tetragonal Nb₂OsNiSn₂ (space group I4̄2d, tetragonal) by r²SCAN+rVV10 -> mean atomic volume 19 Å^3/atom
orthorhombic HfZr₂TiN₄ (space group Pmm2, orthorhombic) by SevenNet-l3i5 (machine-learned potential) -> heat of formation -1.7 eV atom⁻¹
ZrNb3N4 (space group I4/mmm) by PBEsol -> density of states N(E) averaged over approximately EF ± 0.2 eV 0.454 states/eV per atom
rhombohedral RbScTe₂ (space group R3̄m, rhombohedral) by LDA -> frequency of the lowest Γ-point optical mode (negative values denote imaginary frequencies) 73.55 cm-1
HfTa2Ru3 (space group P4/mmm) by HSE06 -> calculated bandgap 0.0 eV
tetragonal CaZrIr₂ (space group P4/mmm, tetragonal), biaxially strained by -1.5% in the (001) plane by r²SCAN -> calculated bandgap 0.0 eV
tetragonal In₂Ga₂AsSb₃ (space group P4̄m2, tetragonal) by PBEsol (remark: without LO-TO splitting) -> top zone-centre optical mode 216 cm-1
tetragonal AlP (space group P4₂/mnm, tetragonal) by r²SCAN -> frequency of the lowest Γ-point optical mode (negative values denote imaginary frequencies) 53.56 cm-1, direction-averaged lattice contribution to the thermal conductivity at 300 K 54.99 W/m·K, lattice thermal conductivity κ⊥ (normal to c) at 300 K 46.52 W/m·K, lattice thermal conductivity κL along c at 300 K 71.94 W/m·K, average κL at 300 K (isotopically pure) 54.99 W/m·K; vs expt.: AlP (sphalerite, F-43m): thermal conductivity = 92 W/(m K) (300 K); AlP (zincblende, F-43m): thermal conductivity = 90 W/(m K) (298 K)
CaO, under uniaxial strain of +1.6% in the [110] direction, other dimensions fixed by r²SCAN+D3(BJ) -> calculated direct gap Eg,dir 4.532 eV; vs expt.: unstrained CaO (Fm-3m): smallest direct gap = 7.08 eV (assigned to Γ though others put the least direct gap at X, at an unstated temperature)
CaLa2O4 (space group Fd-3m) by PBEsol -> compression modulus 96 GPa
orthorhombic Mg₅SSe₄ (space group Immm, orthorhombic) by PET-OMAD-S (machine-learned potential) -> mean atomic volume 20 Å^3/atom
YAuS2 (space group R-3m) by HSE06 -> calculated bandgap 2.8 eV